We ran DFT (LDA) on a two-dimensional (2D) nanosheet of GeBiSbS<sub>4</sub> (remark: doubtful) and found that its work function is 6.10 eV.

We ran PET-OMat-S (machine-learned potential) on Ru<sub>3</sub>ZnN (No. 221) and found that its energy of formation is 0.12 eV per atom.

When a sheet of CuSe is calculated with SevenNet-l3i5 (machine-learned potential) (remark: without LO-TO splitting), the top optical phonon is 240 cm⁻¹.

We ran DFT-PBE on SnCP2H5I3 (Amm2) and found that its theoretical band gap is 1.08 eV.

When WMoS4 (alloy, P63/mmc) is measured, the smallest direct gap is 1.92 eV (80 K, reflectance). We ran r2SCAN+D3(BJ) on WMoS<sub>4</sub> (No. 8) and found that its theoretical smallest direct gap is 1.377 eV.

Experiment gives SnS2 (berndtite, P-3m1) a band gap of 2.1 eV. When SnS<sub>2</sub> (No. 227) is calculated with DFT (LDA), the theoretical band gap is 0.91 eV.

When Co<sub>2</sub>NiCu (No. 8) is calculated with DFT-PBEsol, the energy of formation is 0.11 eV per atom.

Experiment gives unstrained SiO2 (P42/mnm) an optical gap of 8.75 eV (single crystal, 290 K, optical absorption threshold). When quartz (SiO<sub>2</sub>) (No. 154) (under biaxial strain of +1% in the (0001) plane, other dimensions fixed) is calculated with DFT (r2SCAN), the theoretical smallest direct gap is 6.719 eV.